Q: What does r2SCAN+rVV10 give for PdHfS4 [P-3m1]?
A: The heat of formation is -1.02 eV/atom.

Task: estimate the r²SCAN result for the RaNi2As2 (103) surface [I4/mmm] (spin polarization neglected).
Answer: vacuum work function 3.43 eV

Task: estimate the PBEsol result for Er3Ni2Bi3 [Imm2].
Answer: heat of formation -0.74 eV/atom

Task: estimate the r2SCAN+D4 result for GeI2 [R-3].
Answer: volume per atom 37.2 A^3/atom
Experimentally, GeI2 (P-6m2) has a volume of 32.94 Å³/atom (diffraction).

Task: estimate the r²SCAN result for HfO2: polar orthorhombic HfO2 with 1 Al added, and 1 Hf and 2 O removed, in charge state +1, structure 626bc5.
Answer: energy relative to the initial configuration 0.03 eV

Task: estimate the r2SCAN+rVV10 result for the NbOCl3 (110) surface [P-42_1m].
Answer: surface energy σ 0.11 J m-2

Q: What does r2SCAN+rVV10 give for the Ba2Sb (001) surface [I4/mmm]?
A: The vacuum work function is 1.64 eV.

Task: estimate the r2SCAN+rVV10 result for CsAuGa2Al4 [P4/mmm].
Answer: heat of formation -0.17 eV/atom

Task: estimate the HSE06+D3 result for YOI [P4/nmm].
Answer: theoretical energy gap 4.40 eV

Task: estimate the VASP (PBE) result for P in −2% strained Si(001) in the presence of Br (Δμ = 0 eV).
Answer: potential for clearing -0.896 eV, average surface stress -0.193 N/m and distance to the nearest phase boundary 0.85 eV

Task: estimate the r2SCAN+D4 result for GaAlS3 [Pnma].
Answer: net magnetic moment μ 0.00 μ_B/atom

Task: estimate the TASK result for PaON [P4/nmm].
Answer: TASK-calculated energy separation between the lowest direct gap and the fundamental gap 0.56 eV